Simulation summary

We ran HSE on HfV3N4 in I4/mmm and found that its cell volume per atom is 9 Å^3/atom. We ran r2SCAN+D3(BJ) on LaPtI in P-3m1 (+1.5% biaxial strain in the (0001) plane) and found that its cell volume per atom is 33 Å^3/atom. We ran GAM on Ag4Al in Cmmm and found that its cell volume per atom is 20 Å^3/atom. We ran GGA-PBEsol on Sc2Ge in P6_3/mmc and found that its cell volume per atom is 19 Å^3/atom. We ran r²SCAN on Ga4In2N2Sb3As in P1 and found that its cell volume per atom is 23 Å^3/atom. We ran r2SCAN+D3(BJ)-ATM on β-beryllia and found that its cell volume per atom is 7 Å^3/atom. In experiments on it, the volume is 6.97 Å³/atom (diffraction). When Pt7Pd in Fm-3m is calculated with DFT-LDA, the cell volume per atom is 15 Å^3/atom. We ran TM on In2GaAs2Sb in P3m1 and found that its cell volume per atom is 28 Å^3/atom. When LaYTl2S4 in P2/m (+2.4% (001) biaxial strain) is calculated with DFT-LDA, the cell volume per atom is 26 Å^3/atom. We ran HSE on BaCa3Se4 in P6_3/mmc and found that its cell volume per atom is 28 Å^3/atom. When Ta2AlGaB2 in Pm is calculated with DFT-LDA, the cell volume per atom is 12 Å^3/atom. We ran r²SCAN on zinc-blende mercuric telluride (+1.2% (001) biaxial strain) and found that its cell volume per atom is 36 Å^3/atom. As measured, unstrained HgTe (F-43m) has a volume of 34.01 Å³/atom (diffraction).